Compound & Space group & System & Functional & Volume [Å³/atom] & measured \\
\hline
Mg3Y4Ag & P4/mmm & -1.5% equibiaxial strain in (110) & r²SCAN & 26 & - \\
AgCo7 & P-6m2 & - & SevenNet-l3i5 (machine-learned potential) & 12 & - \\
GeSiC & Ima2 & 3 GPa & PET-OMat-S (machine-learned potential) & 14 & - \\
RhSn2 & I4/mcm & -2% equibiaxial strain in (110) & MACE-MPA-0 (machine-learned potential) & 20 & unstrained RhSn2 (I4/mcm): volume 19.25 Å³/atom (diffraction) \\